Calculated properties

When rhombohedral ordered InSe₀.₇₅S₀.₂₅ [R3m] is calculated with MS1, the computed lowest direct bandgap is 0.865 eV.
When Ti6CuPd [Pm-3] is calculated with r2SCAN meta-GGA, the computed energy gap is 0.00 eV.
When orthorhombic YSc₂AlN₄ [Cmmm] ((010) plane strained biaxially by +3.6%) is calculated with PET-OMat-S (machine-learned potential), the E(ε) − E(0) is 24.01 meV per atom and the direction-averaged in-plane stress σip (positive for tension) is 8.376 GPa.
We ran SevenNet-l3i5 (machine-learned potential) on orthorhombic Hf₂TaAlC₄ [Pmmm] and found that its GH is 147.4 GPa, its Hill-averaged Young's modulus is 366.5 GPa, its Poisson's ratio (Hill) is 0.243, its vL (polycrystal) is 6.301 km/s, its transverse acoustic velocity vT in polycrystalline form is 3.672 km/s and its Debye temperature (elastic) is 535.2 K.
We ran DFT (PBEsol) on Ba3SrHf4O12 [Amm2] and found that its longest O–X distance (X = first-shell neighbor) is 2.091 Å.
When trigonal ZrNb₂MoS₈ [P3m1] is calculated with rVV10, the lowest ω_opt(Γ) (< 0 if imaginary) is 15.04 cm⁻¹.
We ran r2SCAN meta-GGA on cubic NaLaAuP [F-43m] and found that its E_form is -0.91 eV per atom.
When ZrVC [I-42d] is calculated with HSE06 hybrid DFT, the computed energy gap is 0.00 eV.
Experimentally, Pt2Si (I4/mmm) has a volume of 15.49 Å³/atom (diffraction). We ran PET-OMAD-S (machine-learned potential) on Pt2Si [Fm-3m] and found that its average volume per atom is 15.2 Å³ per atom.
When orthorhombic TaPt₂ [Immm] (strained +2.4% in shear between [100] and [010]) is calculated with PET-MAD-S 1.6 (machine-learned potential), the lowest ω_opt(Γ) (< 0 if imaginary) is 100.4 cm⁻¹.
When CrCo2Zn [Fm-3m] is calculated with DFT (PBEsol), the incompressibility is 231 GPa.
When tetragonal ordered Cs₀.₅Rb₁.₅S [P-4m2] (constrained to the CsRb₃Se₂ lattice) is calculated with r2SCAN meta-GGA, the computed lowest direct bandgap is 2.113 eV.
We ran r2SCAN meta-GGA on Ru2AlGa [P4/mmm] and found that its E_form is -0.53 eV per atom.
When tetragonal YCuZnAl₂ [I4mm] is calculated with N12, the electronic density of states near the Fermi level (within about 0.2 eV) is 0.412 states/eV per atom.
We ran DFT-LDA on trigonal CaH₂CdO₂Cl₂ [P3m1] and found that its elastic stiffness c33 is 68.10 GPa, its elastic stiffness c44 is 18.02 GPa, its Poisson's ratio (Hill) is 0.337, its vL (polycrystal) is 4.804 km/s, its transverse acoustic velocity vT in polycrystalline form is 2.380 km/s and its Debye temperature (elastic) is 326.2 K.
We ran r2SCAN+rVV10 on trigonal ordered Ge₀.₂₅Si₀.₇₅ [P3m1] and found that its average volume per atom is 20.6 Å³ per atom.
We ran DFT (PBEsol) on monoclinic Na₂Li₂SnO₄ [C2/m] and found that its Debye temperature (elastic) is 486.1 K.
When rhombohedral ordered Mg₀.₅Zn₀.₅S₀.₅Se₀.₅ [R3m] is calculated with MACE-MPA-0 (machine-learned potential), the average volume per atom is 23.6 Å³ per atom.
We ran SCAN+rVV10 on monoclinic Ca₃Tl₃Se₂SCl₃ [Cm] and found that its E_form is -1.77 eV per atom.
When tetragonal copper nitroprusside (FeCuC₅N₆O) ((001) plane strained biaxially by +2.4%) is calculated with WC, the maximum site-projected spin moment is 0.640 μ_B.
When beta1-Cu₃Al (+0.75% uniaxial strain parallel to [111]) is calculated with DFT (PBEsol), the average volume per atom is 12.0 Å³ per atom.
We ran DFT (PBEsol) on monoclinic Ta₈ZrNb₃ [C2/m] and found that its crystal density is 14.02 g cm⁻³, its average nearest-neighbor distance is 2.827 Å, its a-axis lattice constant is 9.329 Å, its unit-cell edge length b is 9.322 Å, its unit cell dimension c is 5.478 Å and its interaxial angle β in the conventional cell is 115.3 deg.
When orthorhombic BaPtO₃ [Cmcm] is calculated with PET-OMAD-S (machine-learned potential) (remark: without LO-TO splitting), the highest Γ-point phonon frequency is 580 cm⁻¹.
We ran HSE12s on cubic PdCoIn₂ [Fm-3m] (remark: without LO-TO splitting) and found that its highest Γ-point phonon frequency is 157 cm⁻¹.